{"formula": "Hf3RhPd2Al3", "case": "slab cut parallel to the (10-10) plane, about 12 Å thick, orientation given in the ordered crystal's axes, with silver in place of the outermost palladium", "xc": "HISS", "vacuum work function [eV]": 3.9}
{"formula": "Sc4Pd2AuGa", "sg": "R-3m", "case": "(10-10) slab, 6.7 Å thick", "xc": "MS1", "vacuum work function [eV]": 3.4}
{"formula": "L12 Ag3In", "case": "(111) slab, 4.8 Å thick", "xc": "DFT (r2SCAN)", "vacuum work function [eV]": 4.3}
{"formula": "ScHfN2", "sg": "R-3m", "case": "(11-20) slab, 6.3 Å thick", "xc": "DFT-PBEsol", "vacuum work function [eV]": 2.9}
{"formula": "TiAgIn", "case": "slab cut parallel to the (11-20) plane, thickness ≈ 9 Å, Au substituted for the outermost Ag", "xc": "HSE12s", "vacuum work function [eV]": 4.6}
{"formula": "D024 TiPt3", "sg": "P63/mmc", "case": "(0001) surface, 11.2 Å film", "measured": "TiPt3 (Pm-3m): work function = 5.02 eV (single crystal, (111) face, ultraviolet photoelectron spectroscopy)", "xc": "HSEsol", "vacuum work function [eV]": 5.5}
{"formula": "La4Pd2Ag5", "sg": "P2/m", "case": "(100) slab, 14.8 Å thick", "xc": "HISS", "vacuum work function [eV]": 3.5}
{"formula": "Ca6O5F", "sg": "C2/m", "case": "(010) slab, 15.2 Å thick", "xc": "DFT-PBEsol", "vacuum work function [eV]": 2.9}
{"formula": "Ta3In", "case": "slab cut parallel to the (110) plane, ca. 7 Å thick", "xc": "mBEEF", "vacuum work function [eV]": 4.8}
{"formula": "Sb5Se5S2", "sg": "C2/m", "case": "(100) slab, 6.6 Å thick", "xc": "DFT (r2SCAN)", "vacuum work function [eV]": 5.0}
{"formula": "YbTl3", "case": "(111) film, about 8 Å thick, with Pt for the outermost Tl", "xc": "DFT-PBEsol", "remark": "doubtful", "vacuum work function [eV]": 3.9}
{"formula": "W2Mo", "sg": "I4/mmm", "case": "(101) slab, 11.9 Å thick", "xc": "DFT (LDA)", "vacuum work function [eV]": 4.4}
{"formula": "Cu2Al5", "sg": "I4/mmm", "case": "(110) slab, 9.9 Å thick", "xc": "HSEsol", "vacuum work function [eV]": 4.5}
{"formula": "Ni5Ga4Al", "sg": "P4/mmm", "case": "(110) surface, 8.2 Å film", "xc": "DFT (LDA)", "vacuum work function [eV]": 4.9}
{"formula": "Y3Sc2", "sg": "C2/c", "case": "(001) slab, 12.4 Å thick", "xc": "hybrid DFT (HSE06)", "vacuum work function [eV]": 3.1}
{"formula": "YTaGe", "sg": "P4/nmm", "case": "(100) slab, 8.0 Å thick", "xc": "HSEsol+SOC", "vacuum work function [eV]": 3.9}
{"formula": "Fe2GeO5", "sg": "Cmcm", "case": "(001) slab, 14.2 Å thick", "xc": "DFT (r2SCAN)", "remark": "doubtful", "vacuum work function [eV]": 6.4}
{"formula": "CoPt2Cu2", "sg": "R3m", "case": "(11-20) slab, 4.0 Å thick", "xc": "DFT-PBEsol", "vacuum work function [eV]": 4.9}
{"formula": "Ir4Al", "sg": "I4/m", "case": "(100) slab, 9.0 Å thick", "xc": "optPBE-vdW", "vacuum work function [eV]": 5.1}
{"formula": "Sc4SbBi3", "sg": "P2/c", "case": "(010) surface, 8.3 Å film", "xc": "DFT-PBEsol", "vacuum work function [eV]": 4.1}
{"formula": "IrNi5", "sg": "P-62m", "case": "(10-10) slab, 7.5 Å thick", "xc": "HSE03", "remark": "doubtful", "vacuum work function [eV]": 4.1}
{"formula": "TiCu2", "sg": "Cmcm", "case": "(100) slab, 11.8 Å thick", "xc": "DFT (r2SCAN)", "vacuum work function [eV]": 4.9}
{"formula": "BaIr2GaSn", "sg": "P4/nmm", "case": "(100) surface, 6.6 Å film", "xc": "DFT (r2SCAN)", "vacuum work function [eV]": 3.6}
{"formula": "Y2C", "case": "slab cut parallel to the (11-20) plane, ca. 7 Å thick", "xc": "DFT (LDA)", "vacuum work function [eV]": 2.9}
{"formula": "Ta5Mo2", "sg": "C2/m", "case": "(001) slab, 21.5 Å thick", "xc": "DFT-PBEsol", "vacuum work function [eV]": 3.8}
{"formula": "ScOsGe", "sg": "P-62m", "case": "(10-10) slab, 12.0 Å thick", "xc": "mBEEF", "remark": "doubtful: the k-mesh, or the interpolation on it, may be too coarse", "vacuum work function [eV]": 4.2}
{"formula": "YHfSb", "case": "(100) film, about 8 Å thick (on the ordered crystal's own axes), with Lu for the outermost Y", "xc": "hybrid DFT (HSE06)", "vacuum work function [eV]": 3.9}
{"formula": "Sc3O", "sg": "R-3c", "case": "(10-10) slab, 6.4 Å thick", "xc": "DFT (r2SCAN)", "vacuum work function [eV]": 3.1}
{"formula": "Y3Ir", "sg": "Pnma", "case": "(010) slab, 9.2 Å thick", "xc": "hybrid DFT (HSE06)", "vacuum work function [eV]": 2.8}
{"formula": "B1 ThC", "case": "(001) slab, 13.2 Å thick", "xc": "hybrid DFT (HSE06)", "vacuum work function [eV]": 3.0}
{"formula": "Fe3Pt2Ni", "sg": "C2/m", "case": "(100) slab, 19.2 Å thick", "xc": "DFT (r2SCAN)", "vacuum work function [eV]": 4.9}
{"formula": "Ti2Si", "sg": "P-62m", "case": "(10-10) slab, 17.7 Å thick", "xc": "DFT-PBEsol", "vacuum work function [eV]": 4.0}